rock-salt tantalum carbide (space group Fm-3m) / RPBE / lattice constant a: 4.495 Å; vs expt.: a = 4.445 Å (X-ray diffraction)
EuAuSb (space group P63/mmc) / LAK / lattice constant a: 4.783 Å / lattice constant c: 8.632 Å; vs expt.: a = 4.669, c = 8.486 Å (Ni2In type, powder, X-ray diffraction)
hexagonal Mn3Ge (space group P63/mmc) / HSE06 / lattice constant a: 5.755 Å / lattice constant c: 4.539 Å; vs expt.: a = 5.347 Å (D0_19, composition Mn3.4Ge)
nickel phosphorus trisulfide (space group C2/m) / AM05 (remark: it relaxed far from the starting structure) / lattice constant a: 5.734 Å / lattice constant b: 9.925 Å / lattice constant c: 9.993 Å / cell angle β: 103.18 degrees; vs expt.: a = 5.808, b = 10.095, c = 6.63 Å (powder X-ray diffraction, on the paper's own axes)
HgIn2Se4 (space group I-4) / vdW-DF-cx / lattice constant a: 5.852 Å / lattice constant c: 11.565 Å; vs expt.: a = 5.764, c = 11.8 Å
monoclinic samarium oxide / r2SCAN0 / lattice constant a: 14.176 Å / lattice constant b: 3.602 Å / lattice constant c: 8.824 Å / cell angle β: 99.87 degrees; vs expt.: a = 14.16, b = 3.621, c = 8.84 Å (powder X-ray diffraction, on the paper's own axes)
L12 PtFe3 / BLYP / lattice constant a: 3.798 Å; vs expt.: a = 3.72 Å
rock-salt TmAs (space group Fm-3m) / RPBE / lattice constant a: 5.794 Å; vs expt.: a = 5.711 Å (NaCl type)
Au2LaGe2 (space group I4/mmm) / RPBE / lattice constant a: 4.538 Å / lattice constant c: 10.689 Å; vs expt.: a = 4.422, c = 10.45 Å (ThCr2Si2-type tetragonal, 300 K, powder XRD)
clinopyroxene CrLiGe2O6 (space group P21/c) / HSEsol / lattice constant a: 9.445 Å / lattice constant b: 8.659 Å / lattice constant c: 5.306 Å / cell angle β: 103.05 degrees; vs expt.: a = 9.792, b = 8.715, c = 5.335 Å (monoclinic pyroxene, low-temperature, 2 K, neutron powder diffraction, on the paper's own axes)
Au2Tm (space group I4/mmm) / PBE / lattice constant a: 3.702 Å / lattice constant c: 8.994 Å; vs expt.: a = 3.644, c = 8.896 Å (diffraction)
NiLa3 (space group Pnma) / HSEsol / lattice constant a: 7.047 Å / lattice constant b: 10.153 Å / lattice constant c: 6.603 Å
wurtz-stannite copper zinc silicon sulfide / r²SCAN / lattice constant a: 7.311 Å / lattice constant b: 6.410 Å / lattice constant c: 6.116 Å; vs expt.: a = 7.437, b = 6.4, c = 6.139 Å (296 K, diffraction, on the paper's own axes)
pyrochlore lanthanum hafnate / PBE0 / lattice constant a: 10.765 Å; vs expt.: a = 10.792 Å (polycrystal, 295 K, synchrotron X-ray diffraction)
K2Zn(CN)4 (space group Fd-3m) / rev-vdW-DF2 / lattice constant a: 12.498 Å; vs expt.: a = 12.529 Å
niobium pentabromide (space group P-1) / PBE0 / lattice constant a: 7.269 Å / lattice constant b: 7.838 Å / lattice constant c: 10.215 Å / cell angle α: 110.08 degrees / cell angle β: 90.52 degrees / cell angle γ: 116.25 degrees
monoclinic strontium chromate / PBE / lattice constant a: 6.820 Å / lattice constant b: 7.494 Å / lattice constant c: 8.685 Å / cell angle β: 126.11 degrees; vs expt.: a = 7.065, b = 7.376, c = 6.741 Å (monazite-type, P21/n setting, powder XRD, on the paper's own axes)
barium zinc fluoride (space group Cmc21) / revPBE / lattice constant a: 4.264 Å / lattice constant b: 15.263 Å / lattice constant c: 6.048 Å; vs expt.: a = 4.204, b = 14.573, c = 5.848 Å (290 K, diffraction, on the paper's own axes)
L21 AlNbNi2 / LDA / lattice constant a: 5.874 Å; vs expt.: a = 5.97 Å
ZnLa2BaO5 (space group I4/mcm) / PBE0 / lattice constant a: 6.892 Å / lattice constant c: 11.589 Å; vs expt.: a = 6.91, c = 11.598 Å (diffraction)
thorium oxyselenide (space group P4/nmm) / vdW-DF2 / lattice constant a: 4.131 Å / lattice constant c: 7.328 Å; vs expt.: a = 4.04, c = 7.02 Å (PbFCl type)
α-SnO (space group P4/nmm) / optB88-vdW / lattice constant a: 3.857 Å / lattice constant c: 4.931 Å; vs expt.: a = 3.804, c = 4.826 Å (tetragonal PbO (B10) type)
titanium dibromide (space group P-3m1) / r²SCAN / lattice constant a: 3.832 Å / lattice constant c: 6.531 Å; vs expt.: a = 3.629, c = 6.492 Å (CdI2 type)
spodumene (AlLiSi2O6) / HSE06+D3 / lattice constant a: 9.438 Å / lattice constant b: 8.309 Å / lattice constant c: 5.186 Å / cell angle β: 110.47 degrees; vs expt.: a = 5.22, b = 8.395, c = 9.099 Å (monoclinic pyroxene (alpha-spodumene), single crystal, 294 K, I2/a setting, single-crystal X-ray diffraction, on the paper's own axes)